As measured, PbTe (Fm-3m) has a volume of 33.60 Å³/atom (diffraction). Calculations on PbTe (lead telluride) (Cmcm, #63) with DFT-PBEsol yield a volume of 34.0 Å³/atom.
Experimentally, unstrained Ta3B4 (Immm) has a volume of 10.30 Å³/atom (diffraction). With PET-OMat-S (machine-learned potential), we obtain for Ta3B4 (tantalum boride) (Immm, #71) (-0.75% uniaxial strain along [001]) a volume of 10.4 Å³/atom.
Calculations on Li2BaCd2Ge2 (R-3m) (+1% uniaxial strain along [1-100]) with DFT-PBEsol yield a volume of 22.2 Å³/atom.
With DFT (LDA), we obtain for Au4Ag4Ge (I4/mmm) a volume of 16.6 Å³/atom.
Calculations on Zn3V2O8 (zinc vanadium oxide) (R-3m, #166) (-2% biaxial strain in the (0001) plane) with MACE-MPA-0 (machine-learned potential) yield a volume of 11.5 Å³/atom.
In the lab, unstrained Mn4N (Pm-3m) shows a volume of 11.57 Å³/atom (diffraction). Calculations on Mn4N (Pm-3m) (+1.6% uniaxial strain along [111]) with DFT (LDA) yield a volume of 9.7 Å³/atom.
Experiment gives CoGa (Pm-3m) at ambient pressure a volume of 11.92 Å³/atom (diffraction). Calculations on B2 CoGa (Pm-3m) (at 10 GPa) with WC yield a volume of 11.2 Å³/atom.
With DFT-r2SCAN, we obtain for Fe2Co3Pt2Ni intermetallic (I-4m2, #119) a volume of 12.3 Å³/atom.
With SOGGA, we obtain for PbSnSeTe (Pmm2) (+2.4% biaxial strain in the (001) plane) a volume of 30.1 Å³/atom.
With DFT-r2SCAN, we obtain for Ru2TaVO8 (Imm2) a volume of 10.5 Å³/atom.
With DFT-r2SCAN, we obtain for Hf3MoN3 (R3m) (at 3 GPa) a volume of 12.6 Å³/atom.
In experiments on unstrained NiMn (Pm-3m), the volume is 13.23 Å³/atom (diffraction). Calculations on B2 NiMn (Pm-3m, #221) (-2% uniaxial strain along [001]) with DFT-PBEsol yield a volume of 11.8 Å³/atom.
Calculations on MgCu2SiSSe3 (Cm, #8) (Cm order with 50% unlike pairs) with SevenNet-l3i5 (machine-learned potential) yield a volume of 21.7 Å³/atom.
Calculations on Se2Cl (C2/m) with SevenNet-l3i5+D3(BJ) (machine-learned potential) yield a volume of 23.5 Å³/atom.
With DFT-r2SCAN, we obtain for Zr3TaC2 (zirconium tantalum carbide) (Pm, #6) a volume of 16.3 Å³/atom.
Calculations on ScIrRuB2 (I-4m2) with DFT-HSE06 yield a volume of 12.2 Å³/atom.
Calculations on ordered Pd4Se0.5S0.5 (P-4, #81) (+1.6% uniaxial strain along [100]) with SevenNet-l3i5 (machine-learned potential) yield a volume of 15.8 Å³/atom.
Calculations on Mn3Zn11 (Immm) (-2% biaxial strain in the (001) plane) with DFT-r2SCAN (remark: doubtful) yield a volume of 14.2 Å³/atom.
Calculations on Sr2AlNbO6 (strontium aluminum niobium oxide) (P4/mmm, #123) with DFT-PBEsol yield a volume of 12.0 Å³/atom.
With DFT (LDA), we obtain for YPd2Sn2 intermetallic (I4/mmm, #139) a volume of 20.8 Å³/atom.
In experiments on V3Pt (Pm-3m), the volume is 15.04 Å³/atom (diffraction). Calculations on V3Pt intermetallic (Pm-3m, #221) with DFT-PBEsol yield a volume of 13.6 Å³/atom.
Calculations on Nb3Ir2 (P4/mmm) with DFT-PBEsol yield a volume of 16.0 Å³/atom.
With MACE-MPA-0 (machine-learned potential), we obtain for Co7Cu intermetallic (Fm-3m, #225) a volume of 11.0 Å³/atom.
Calculations on Co2AlGa2 intermetallic (P-3m1, #164) with DFT-PBEsol yield a volume of 13.2 Å³/atom.